Simulation summary

Calculations on CaFeSn(PO4)3 [R3c] with r2SCAN+U yield a calculated band gap of 2.90 eV.

With HSEsol, we obtain for Cd2 O6 Sn1 Ti1 [P2_1/c, monoclinic] a calculated band gap of 3.97 eV.

With DFT-r2SCAN, we obtain for Al2 Be3 Ce3 O12 [Ia-3d, cubic] a calculated band gap of 1.79 eV.

Calculations on magnesium thioaluminate [I-4, tetragonal] with DD-r2SCANH yield a calculated band gap of 5.32 eV. Measurements on MgAl2S4 (Pnma) find an optical gap of 4.33 eV (at 13 K, by optical absorption, on a single crystal).